DFT results

Calculations on MoSSe (P2₁/m) (on the lattice of ZrSSe) with r2SCAN+rVV10 yield a density of states within about 0.2 eV of the Fermi level of 0.633 states/eV per atom.

Calculations on Si7C (Pmm2) (-2.4% uniaxial strain along [010]) with r2SCAN meta-GGA yield an energy relative to the unstrained cell of 6.907 meV/atom and a uniaxial stress, positive in tension of -5.385 GPa.

Calculations on Sn2Bi2Te5 (Cm) with PET-OMat-S (machine-learned potential) (remark: without LO-TO splitting) yield a top optical phonon of 129 cm⁻¹.

With HSE12+SOC, we obtain for Cd₂Y₆Ga₃Si (I4mm) a volume of 23.6 Å³ per atom.

With r2SCAN meta-GGA, we obtain for AgCu (Amm2) an energy of formation of 0.37 eV per atom.

Calculations on Ca₂GeSiN₄ (I4̄) with GGA-PBEsol yield a computed smallest direct gap of 3.664 eV.

With r2SCAN meta-GGA, we obtain for Cu2P (Fm-3m) a density of states within about 0.2 eV of the Fermi level of 0.384 states/eV per atom, a mean Fermi velocity of 7.931 10⁵ m/s, a shear modulus (Hill average) of 49.14 GPa, a Young's modulus (Hill average) of 130.9 GPa, an elastic constant C11 of 182.4 GPa and an elastic constant C12 of 103.5 GPa.

Calculations on TlScTe₂ (R3m) with PET-OMat-S (machine-learned potential) yield a volume of 32.3 Å³ per atom.

With r2SCAN meta-GGA, we obtain for Cd6HgTe7 (R3m) a volume of 35.3 Å³ per atom.

Calculations on RuGa₂ (Fddd) (-2% biaxial strain in the (100) plane) with GGA-PBEsol (remark: without LO-TO splitting) yield a top optical phonon of 314 cm⁻¹.

Calculations on Zr3Hg (Pm-3n) with DFT-LDA yield a density of states within about 0.2 eV of the Fermi level of 0.771 states/eV per atom.

With SCAN, we obtain for ReAlSn (I4mm) a computed band gap of 0.61 eV.

With r2SCAN meta-GGA, we obtain for YNbO4 (P2/c) a hole mass (harmonic mean over directions) of 1.776 m_e and a highest zone-centre vibration of the computed cell of 804.8 cm⁻¹.

Calculations on TaNO (I41md) (+1.5% biaxial strain in the (001) plane, other dimensions held) with HSE06 hybrid DFT yield a computed smallest direct gap of 2.966 eV. Measurements on unstrained TaNO (C2/m) find a smallest direct gap of 2.59 eV (powder, optical).

With PET-MAD-S 1.6 (machine-learned potential), we obtain for Cu₄Sn (I4/m) (+1.6% biaxial strain in the (001) plane, other dimensions held) a lowest optical phonon at the zone centre (negative if imaginary) of 91.14 cm⁻¹.

Calculations on Ba₂Ni₂In (R3̄m) (at 1 GPa) with HSE06 hybrid DFT yield a computed band gap of 0.00 eV.

Calculations on ScPdSn (F4̄3m) with DFT-LDA yield a bulk modulus of 114 GPa.

Calculations on Cd₃MgSeTe₃ (Pmm2) with r2SCAN meta-GGA yield a hole mass (harmonic mean over directions) of 0.296 m_e.

With HSE06 hybrid DFT, we obtain for YSc₂AlN₄ (R3̄m) (+0.8% biaxial strain in the (10-10) plane) (remark: without LO-TO splitting) a top optical phonon of 697 cm⁻¹.

With MACE-MPA-0 (machine-learned potential), we obtain for BaRu₂S₄O₂ (C2) (remark: doubtful: it relaxed to a cell whose proportions differ from the given one's by over 8%) a lowest optical phonon at the zone centre (negative if imaginary) of 34.11 cm⁻¹.

Calculations on Ba2SiGeO6 (P21) with GGA-PBEsol yield a shear modulus (Hill average) of 27.51 GPa, a Young's modulus (Hill average) of 71.20 GPa, a highest zone-centre vibration of the computed cell of 984.1 cm⁻¹, an energy of mixing from BaSiO3 and BaGeO3 in the P212121 structure of 3.824 meV/atom, a Poisson's ratio (Hill average) of 0.294 and a longitudinal speed of sound in a polycrystal of 4.428 km/s.

With r2SCAN+D3(BJ), we obtain for Bi₂TaNbO₈ (C2) a mean electronic relative permittivity of 6.009 and a long-wavelength refractive index (mean over directions) of 2.451.

With TPSS, we obtain for MgIn₄As₄Se (R3m) (remark: doubtful: it includes the strain energy of another functional's geometry) an energy of formation of -0.40 eV per atom.

With PET-OMAD-S (machine-learned potential), we obtain for Mg₂ScPd₂ (C2/m) (+1.6% uniaxial strain along [001], other dimensions held) a lowest optical phonon at the zone centre (negative if imaginary) of 77.40 cm⁻¹.

With HISS, we obtain for ε-Cu3Sn (Pmmn) (-3.6% biaxial strain in the (010) plane) a density of states within about 0.2 eV of the Fermi level of 0.186 states/eV per atom and a mean in-plane stress, positive in tension of -4.560 GPa.

With GGA-PBEsol, we obtain for KCa2InCl6 (R3) a lowest optical phonon at the zone centre (negative if imaginary) of 51.67 cm⁻¹, a mean electronic relative permittivity of 3.121, a long-wavelength refractive index (mean over directions) of 1.767 and a birefringence (extraordinary less ordinary index) of -0.024.

With r2SCAN meta-GGA, we obtain for BeZnSeTe (P3m1) (at 1 GPa) a lattice constant a of 3.973 Å, a lattice constant c of 6.541 Å, a density of 5.216 g/cm³, a mean distance to the nearest neighbour of 2.336 Å, a shortest distance from Te to its first shell of neighbours of 2.443 Å and a longest distance from Te to its first shell of neighbours of 2.617 Å.

Calculations on Cu₂HfP₂ (P3̄m1) with GGA-PBEsol yield a volume of 14.8 Å³ per atom.

With r2SCAN meta-GGA, we obtain for Mg2Pd3Zn (P4/mmm) a lowest optical phonon at the zone centre (negative if imaginary) of 83.36 cm⁻¹.

With GGA-PBEsol, we obtain for ZrTiGe (I4/mmm) an elastic constant C33 of 285.3 GPa, an elastic constant C44 of 85.72 GPa and a Poisson's ratio (Hill average) of 0.288.

Calculations on LuScCS (R3m) with r2SCAN meta-GGA yield an energy of formation of -1.60 eV per atom.

With GGA-PBEsol, we obtain for Ti₄In₃ (P6/mmm) (remark: without LO-TO splitting) a top optical phonon of 276 cm⁻¹.